Calculated properties

According to r2SCAN, HfZn3(110) in Imma, No. 74 has a work function of 3.98 eV.
At the r2SCAN level, the (001) surface of LaCoSi2 in Cmcm shows a work function of 3.66 eV.
At the r²SCAN+rVV10 level, BaIn2Sb2(10-11) in R-3m, No. 166 shows a work function of 3.51 eV.
According to PBEsol, TiVGa(11-24) in P63/mmc, No. 194 has a work function of 4.12 eV.
In the lab, VSe2 (P-3m1) shows a work function of 5 eV (film, 1 layer, 300 K, synchrotron photoemission). According to r²SCAN+D4, the (0001) surface of 1T-VSe2 in P-3m1 has a work function of 5.38 eV.
According to r²SCAN+rVV10, BaCdInBi2(10-14) in P63/mmc, No. 194 has a work function of 4.05 eV.
At the r2SCAN level, Ti4MnGaAl2(101) in Pmmm, No. 47 shows a work function of 4.11 eV.
At the r2SCAN level, Ti2MoFe6(11-20) in P-3m1, No. 164 shows a work function of 4.61 eV.
At the r²SCAN+rVV10 level, LiGeTe2(21-34) in R-3m, No. 166 shows a work function of 5.04 eV.
At the r2SCAN level, CrTa11N12(10-14) in P-62m, No. 189 shows a work function of 3.93 eV.
At the r2SCAN level, WSi(101) in P4/nmm, No. 129 shows a work function of 4.83 eV.
Measurements on BaB6 (Pm-3m) find a work function of 3.45 eV (Richardson constant 16 A/cm2K2). At the r2SCAN level, BaB6(111) in Pm-3m, No. 221 shows a work function of 3.83 eV.
According to PBEsol, antiperovskite MgCo3C(111) has a work function of 4.78 eV.
According to r2SCAN, Ti2Mn3Al(31-1) in C2/m, No. 12 has a work function of 3.78 eV.
At the r2SCAN level, CoNi4Cu(021) in Pmmm, No. 47 shows a work function of 4.69 eV.
According to r2SCAN, the (013) surface of Hf2Se3 in Fddd has a work function of 3.75 eV.
According to r2SCAN, the (113) surface of Co2Pd4P in P4/mmm has a work function of 4.84 eV.
At the r²SCAN+rVV10 level, the (107) surface of InSn3Sb in Imma shows a work function of 4.70 eV.
According to r2SCAN, the (10-1) surface of V2Mn3C3 in C2/m has a work function of 4.20 eV.
According to r2SCAN, Gd2CrNiSi4(112) in Pmmn, No. 59 has a work function of 3.83 eV.
According to r²SCAN+rVV10, AsTe3(310) in Ia-3d, No. 230 has a work function of 4.79 eV.
According to r2SCAN, the (110) surface of KBaNb2O6 in Fm-3m has a work function of 3.33 eV.
At the r2SCAN level, L21 Co2CrSi(211) shows a work function of 4.30 eV.
According to r2SCAN, Mn3PdGa8(110) in P4/mmm, No. 123 has a work function of 4.39 eV.
According to r2SCAN, NiPd5P(111) in P4/mmm, No. 123 has a work function of 4.88 eV.
At the r2SCAN level, RuSb2O6(101) in P42/mnm, No. 136 shows a work function of 4.71 eV.
According to r2SCAN, Ni3Pd11Sb2(20-1) in C2/m, No. 12 has a work function of 4.59 eV.
At the r2SCAN level, CaPdSn(201) in Pnma, No. 62 shows a work function of 3.49 eV.
At the r2SCAN level, Li2Co(11-23) in R-3m, No. 166 shows a work function of 2.78 eV.
At the r²SCAN+rVV10 level, Cu3ZnTe4(110) in I-42m, No. 121 shows a work function of 5.06 eV.
According to r2SCAN, ScNi4P2(130) in Cmmm, No. 65 (non-spin-polarized) has a work function of 4.24 eV.
According to r2SCAN, MgSi(013) in P21/m, No. 11 has a work function of 4.25 eV.